DFT results

HfNbCSn(10-10) slab (P6_3mc, No. 186), 8.4 Å film by r2SCAN → mean distance to the nearest neighbour 2.371 Å, distance between the film's outermost nuclei 7.470 Å, shortest distance between two atoms 2.120 Å
Ca2RhPdSn4 (Amm2, No. 38) by HSEsol → density of states within about 0.4 eV of the Fermi level 0.302 states/eV per atom
TaRuP (Pnma, No. 62), neutral Ta-site vacancy, 24-atom cell, from the pure elements by HSE06 (remark: doubtful: it includes the strain energy of another functional's geometry) → formation energy 2.93 eV
delafossite copper aluminum dioxide (R-3m, No. 166) by r2SCAN+rVV10 → calculated widest gap near the Fermi level 2.257 eV, calculated gap between filled and empty levels 2.257 eV
Cs2TlMnCl6, (110) film, about 8 Å thick (on the ordered crystal's own axes), with I for the outermost Cl by r2SCAN → net magnetic moment 0.43 μB/atom
Sr2MnWO6 (P2_1/c, No. 14), neutral O-site vacancy (site 1 of 3), 40-atom cell by r2SCAN+rVV10 (remark: not the ground state) → net spin moment of the cell 18 μB, largest spin moment on one atom 4.234 μB
LaNiRuGe2(100) slab (I-4m2, No. 119), 10.2 Å film by SOGGA (remark: doubtful: it includes the strain energy of another functional's geometry) → surface energy 1.67 J/m2
K2NaI3 (Immm), (100) surface, 7.2 Å film by HSE06 → mean distance to the nearest neighbour 3.333 Å, distance between the film's outermost nuclei 4.973 Å, shortest distance between two atoms 3.091 Å
Ag2AlBO4(100) slab (I-4, No. 82), 4.8 Å film by r2SCAN → mean distance to the nearest neighbour 1.648 Å, distance between the film's outermost nuclei 4.739 Å, shortest distance between two atoms 1.416 Å
TaNb2Mo3 (P4/mmm, No. 123), Ti-for-Nb substitution, 1 in 8 by GAM (remark: doubtful: it includes the strain energy of another functional's geometry) → substitution energy 0.30 eV
CrCuAl (P4/nmm, No. 129), neutral Cu-site vacancy, 24-atom cell, from the pure elements by PBEsol → formation energy 0.91 eV
InAlBSb3(010) slab (Imm2, No. 44), 6.2 Å film by PBEsol → density of states within about 0.2 eV of the Fermi level 0.200 states/eV per atom
Y3Sb2Se(11-20) slab (P-3m1, No. 164), 8.5 Å film by r2SCAN+D3(BJ)-ATM → density of states within about 0.2 eV of the Fermi level 0.434 states/eV per atom
Nb3Si2 (P4/mbm), Sn substituting for Si, 1 in 12 by r2SCAN → density of states within about 0.4 eV of the Fermi level 0.541 states/eV per atom
Sc2ZrPd (P4/mmm, No. 123), neutral Pd-on-Zr antisite defect, 32-atom cell, from the pure elements by HSE06 (remark: doubtful: it includes the strain energy of another functional's geometry) → formation energy -1.31 eV
Pt7Cu5 (C2, No. 5), Ga-for-Pt substitution (site 3 of 5), 1 in 21 by r2SCAN → substitution energy -1.22 eV
CuHgF5 (C2/m, No. 12) by HSE06 (remark: doubtful) → calculated widest gap near the Fermi level 2.362 eV
GdNbO4 (gadolinium orthoniobate) (P2/c, No. 13) by HSE06 → calculated band gap 4.90 eV; vs observed: GdNbO4 (monoclinic fergusonite, C2/c): band gap 4.93 eV (powder, UV-vis diffuse reflectance)
GaAlBN3 (Cmc2_1, No. 36), neutral B self-interstitial, 24-atom cell by r2SCAN+D3(BJ)-ATM → net spin moment of the cell 1 μB, largest spin moment on one atom 0.122 μB
LiSrMgSiN3 (C2/m, No. 12) by PBEsol → formation energy -1.10 eV/atom
TaMo (P4mm), neutral Ta vacancy (next to 8 Mo), 24-atom cell, Ta-rich by PET-MAD-S 1.6 (machine-learned potential) → formation energy 4.76 eV
Pb4Se3Te (C2/m, No. 12) by r2SCAN-L → calculated widest gap near the Fermi level 0.703 eV, calculated gap between filled and empty levels 0.703 eV
MgHg4SeTe4(010) slab (Imm2, No. 44), 4.6 Å film by PBEsol → electron affinity 4.07 eV
Sc2Rh5B2Si (P4/mbm, No. 127), N-for-B substitution, 1 in 8 by r2SCAN (remark: doubtful: the result may have an error that comes from the set-up or the analysis) → mean distance from the doped site to its 6 nearest neighbours 2.201 Å